First-principles data

HSE06+D3 gives BaGd2ZnO5 [#62] a calculated band gap of 4.60 eV.

DFT-HSE06 gives GdScS3 [#62] (on the r2SCAN structure) a calculated band gap of 2.82 eV. Experimentally, GdScS3 (Pnma) has a band gap of 2.1 eV (optical band gap).

G₀W₀@HSE06 predicts that anosovite-type Ta3N5 (on the r2SCAN structure) has a calculated band gap of 2.40 eV.

revTPSS predicts that rhombohedral TiF3 has a calculated band gap of 0.00 eV.

optB88-vdW predicts that Zn3P2S8 [P-4n2] has a calculated band gap of 2.27 eV. Measurements on Zn3P2S8 (P-4n2) find a band gap of 3.12 eV (optical).

r2SCAN+D4 gives defect chalcopyrite CdIn2Te4 [I-4] a calculated band gap of 1.37 eV. Experiment gives it a band gap of 1.15 eV (293 K, indirect, unpolarized, optical absorption).

HLE17 predicts that ScSI [#59] (on the r2SCAN+rVV10 structure) has a calculated band gap of 1.95 eV.

DD-r2SCANH with spin-orbit coupling predicts that cotunnite-type SnCl2 (on the r2SCAN+rVV10 structure) has a calculated band gap of 4.56 eV. Experimentally, SnCl2 (Pnma) has a band gap of 3.9 eV.

LC-ωPBE gives Sr2Si5N8 [#31] (on the r2SCAN structure) a calculated band gap of 9.69 eV. As measured, it has an optical gap of 4.4 eV (approximate, reflection spectrum).

an optimally tuned hybrid predicts that α-CaSiN2 (on the r2SCAN structure) has a calculated band gap of 5.34 eV. In experiments on it, the optical gap is 4.16 eV (orthorhombic, powder, diffuse reflection spectrum).

revPBE+D3 gives K3Ta2AsSe11 [#9] a calculated band gap of 1.13 eV.

DD-RSH-CAM with spin-orbit coupling predicts that Cs2Hg3S4 [#72] (on the r2SCAN+rVV10 structure) has a calculated band gap of 3.55 eV. Experimentally, it has a band gap of 2.81 eV (direct).

LAK predicts that Bi2WO6 [Pca21] has a calculated band gap of 2.96 eV.

r2SCAN0 gives La3CuO2S3 [#62] (on the r2SCAN structure) a calculated band gap of 2.72 eV.

HSE06 with spin-orbit coupling predicts that BiCuOSe [#129] (on the r2SCAN structure) has a calculated band gap of 0.72 eV. In experiments on BiCuOSe (P4/nmm), the band gap is 0.8 eV (ZrSiCuAs type, approximate).

G₀W₀@PBE gives CsBa2SnS4Cl [P21/c] (on the r2SCAN+rVV10 structure) a calculated band gap of 4.22 eV. In experiments on CsBa2SnS4Cl (α, monoclinic), the band gap is 2.6 eV.

r2SCAN+D3 predicts that CaCl2-type CaBr2 [#58] has a calculated band gap of 5.13 eV.

B3LYP gives CeWO4Cl [#7] (on the r2SCAN+U structure) a calculated band gap of 3.02 eV.

DFT-HSE06 predicts that chalcopyrite ZnSnAs2 has a calculated band gap of 0.71 eV. Experimentally, it has a band gap of 0.7 eV.

HSE06+D3 gives iridarsenite (IrAs2) [#14] a calculated band gap of 1.47 eV. In the lab, it shows an optical gap of 1.0 eV (298 K, approximate).

DFT-HSE06 gives alpha-SrAl2O4 (on the r2SCAN structure) a calculated band gap of 5.95 eV. In the lab, it shows a band gap of 6.5 eV.

r2SCANh gives RbBiGeS4 [#14] (on the r2SCAN+rVV10 structure) a calculated band gap of 2.65 eV. Measurements on RbBiGeS4 (monoclinic) find a band gap of 2.23 eV.

DD-RSH-CAM with spin-orbit coupling gives rock-salt RbI (on the r2SCAN+rVV10 structure) a calculated band gap of 6.38 eV. In experiments on it, the band gap is 6.1 eV (rocksalt).

B3LYP predicts that hardystonite (Ca2ZnSi2O7) has a calculated band gap of 6.17 eV.